First-principles data

With PBEsol, we obtain for rock-salt yttrium arsenide a volume of 23.8 Å³/atom. As measured, it has a volume of 24.21 Å³/atom (diffraction). With SevenNet-l3i5 (machine-learned potential), we obtain for Rb2PbCdCl6 (P4/mmm) (remark: without LO-TO splitting) a top optical phonon of 239 cm-1. With LDA, we obtain for WNbAlC (P-3m1, No. 164) a volume of 13.5 Å³/atom. Calculations on BaMnSb2 (I4/mmm) (-1.5% uniaxial strain along [001]) with optB86b-vdW yield a net moment of 0.00 μB/atom. Calculations on orthorhombic iron tetraboride (-2.4% biaxial strain in the (100) plane) with LDA yield a density of states within about 0.2 eV of the Fermi level of 0.321 states/eV per atom, an energy relative to the unstrained cell of 16.61 meV/atom and a mean in-plane stress, positive in tension of -16.48 GPa. With PBEsol, we obtain for cinnabar mercury telluride (P3_121, No. 152) a computed smallest direct gap of 0.520 eV. Measurements on HgTe (F-43m) find a band gap of 0 eV (a semimetal, at an unstated temperature). Calculations on ZnSnPb2O4 (I4mm) with r²SCAN (remark: doubtful: it includes the strain energy of another functional's geometry) yield an energy of formation of -1.32 eV/atom. Calculations on CZTS (I-42m, No. 121) (-3% uniaxial strain along [001]) with MACE-MPA-0 (machine-learned potential) yield an energy relative to the unstrained cell of 2.274 meV/atom and a uniaxial stress, positive in tension of -1.172 GPa.